Computed values

formula	symmetry	system	functional	remark	result	experiment
MnPdTe₂	P3̄m1, no. 164	-1.5% uniaxial deformation along [0001]	GGA-PBEsol	-	lattice constant a 4.153 Å; c lattice constant 5.607 Å; theoretical density 8.260 g/cm^3; nearest-neighbor distance averaged over all atoms 2.770 Å; shortest bond length from Mn to its first coordination sphere 2.763 Å; first-shell Mn bond distance (max.) 2.803 Å	-
rock-salt SbY	Fm3̄m, no. 225	in the YBi lattice	GGA-PBEsol	-	nearest-neighbor distance averaged over all atoms 3.118 Å; Sb-site bond length averaged over the 6 nearest neighbours 3.118 Å	-
CCrN₃Ti₃	Cm, no. 8	-	r²SCAN	-	net magnetic moment μ 0.2 μB/atom	-
CoNiGe	P3m1	-	PET-OMat-S (machine-learned potential)	-	E_form -0.2 eV atom⁻¹	-
cubic O₃RbTa	-	-	DFT-LDA	-	mean atomic volume 13 Å3/atom	O3RbTa (C2/m): volume = 16.53 Å³/atom (diffraction)
Au₂CNa₄S	Amm2, no. 38	-	GGA-PBEsol	-	E_form -0.1 eV atom⁻¹	-
MoPtSi₄Ti₂	Pm, no. 6	-	PET-MAD-S 1.6 (machine-learned potential)	-	mean atomic volume 15 Å3/atom	-
GeSi9	Cm	-2% uniaxial strain along [010]	PET-MAD-S 1.6 (machine-learned potential)	-	mean atomic volume 20 Å3/atom	-
wurtzite OZn	P6₃mc, no. 186	-	PBE+D3(BJ)	-	lattice constant a 3.263 Å; c lattice constant 5.269 Å; theoretical density 5.564 g/cm^3; nearest-neighbor distance averaged over all atoms 1.989 Å; shortest distance between zinc and a neighbouring atom 1.989 Å	a = 3.249, c = 5.207 Å (wurtzite, 298 K, natural zincite), density = 5.675 g/cm³ (wurtzite, 298 K, X-ray)
CoFeNiPt	Pmmm, no. 47	-	GGA-PBEsol	-	mean atomic volume 12 Å3/atom	-
Cs	Im3̄m, no. 229	-	r²SCAN	-	density of electronic states g(E) within roughly 0.2 eV on either side of the Fermi level 1.178 states/eV per atom; mean Fermi speed 5.826 10⁵ m/s	-
Cr₃O₈Te	Pm, no. 6	-	GGA-PBE	-	E_form -1.5 eV atom⁻¹	-
ordered Sc₀.₂₅Ga₀.₇₅N	Pm3̄m, no. 221	+1% (110) biaxial strain	rSCAN	-	mean atomic volume 10 Å3/atom	-
Ge₃S₂Sn₂Te₃	Cm, no. 8	-1.6% uniaxial deformation along [010]	PET-MAD-S 1.6 (machine-learned potential)	-	mean atomic volume 27 Å3/atom	-
L10 PdPt	P4/mmm, no. 123	-1.5% (001) biaxial strain	GGA-PBEsol	-	softest optical mode frequency at q = 0 (negative if unstable) 145.3 cm^-1	-
BaCd₂Sb₂	P3̄m1, no. 164	in the BaCd₂As₂ lattice	GGA-PBE	-	nearest-neighbor distance averaged over all atoms 2.901 Å; Sb-site bond length averaged over the 4 nearest neighbours 2.828 Å	-
Ge₂NbReSi₂	Cm, no. 8	biaxially strained by +1% in the (001) plane, cell otherwise fixed	GGA-PBEsol	-	nearest-neighbor distance averaged over all atoms 2.649 Å; shortest bond length from Ge to its first coordination sphere 2.665 Å; first-shell Ge bond distance (max.) 2.729 Å	-
CHfMoN	P6̄, no. 174	at 8 GPa	MACE-MPA-0 (machine-learned potential)	-	mean atomic volume 12 Å3/atom	-
willemite-II N₄Si₃	I4̄3d, no. 220	+1% (001) biaxial strain	GGA-PBEsol	-	softest optical mode frequency at q = 0 (negative if unstable) 269.8 cm^-1; relative permittivity εr (electronic contribution, averaged over directions) 4.754; static refractive index n(0) averaged over directions 2.180; extraordinary minus ordinary refractive index -0.008	unstrained N4Si3 (amorphous): electronic permittivity = 3.8; unstrained N4Si3 (amorphous, noncrystalline): refractive index = 2.022 (at 619.9 nm)
MgHgBr4	P-4m2	-	PBE+D3(BJ)	-	relative permittivity εr (electronic contribution, averaged over directions) 3.812; static refractive index n(0) averaged over directions 1.952; extraordinary minus ordinary refractive index -0.098	-
In2GaAlN4	Cm	-	GGA-PBE	-	theoretical direct band gap 0.637 eV	-
Bi₃Ga₂In₂Sb	Pm, no. 6	-	MACE-MPA-0 (machine-learned potential)	-	mean atomic volume 30 Å3/atom	-
Ag₂PdSn	F4̄3m, no. 216	-	optB88-vdW	-	density of electronic states g(E) within roughly 0.2 eV on either side of the Fermi level 0.327 states/eV per atom; mean Fermi speed 10.13 10⁵ m/s	-
MoSe₈Ta₂W	P3m1, no. 156	+1.5% (0001) biaxial strain	DFT-LDA	doubtful	density of electronic states g(E) within roughly 0.4 eV on either side of the Fermi level 0.355 states/eV per atom	-